First-principles data

| Formula | Symmetry | Case | lab value | Functional | Remark | Result |
|---|---|---|---|---|---|---|
| Ag3F7Mn2 | Amm2, orthorhombic | - | - | r²SCAN+U | - | maximum on-site magnetic moment 4.22 μB; magnetic polarization J 0.00 T; energy change from FM to the most stable non-FM ordering -5 meV per magnetic atom |
| CsPt3Tl | Pmmn | - | - | r2SCAN | - | crystal density 11.45 g/cm^3; cohesive energy (E_coh) 4.09 eV atom⁻¹; density of states at the Fermi level 0.57 per eV per atom |
| cubic yttrium(III) hydride | - | - | YH3 (P-3c1): volume 9.57 Å³/atom (diffraction) | PBE | - | atomic volume 9 Å^3/atom |
| Na7Pb5Pd3 | P31m, trigonal | - | - | r2SCAN | - | net spin moment 0.0 Bohr magnetons per atom |
| AsCa2Cl5Mn2 | R-3m, rhombohedral | - | - | r²SCAN+U+rVV10 | - | calculated energy band gap 1.6 eV |
| CsPrPt2 | R-3m, rhombohedral | start: r²SCAN | - | GW (G₀W₀@r²SCAN) | 4f levels left out | calculated energy band gap 0.7 eV |
| ε-TiH2 | I4/mmm | - | volume 7.25 Å³/atom (diffraction) | PBE | - | atomic volume 7 Å^3/atom |
| CrHO2Sr | P4_2/mmc, tetragonal | - | - | r²SCAN+rVV10 | - | maximum on-site magnetic moment 2.19 μB; magnetic polarization J 0.00 T; energy change from FM to the most stable non-FM ordering -167 meV per magnetic atom |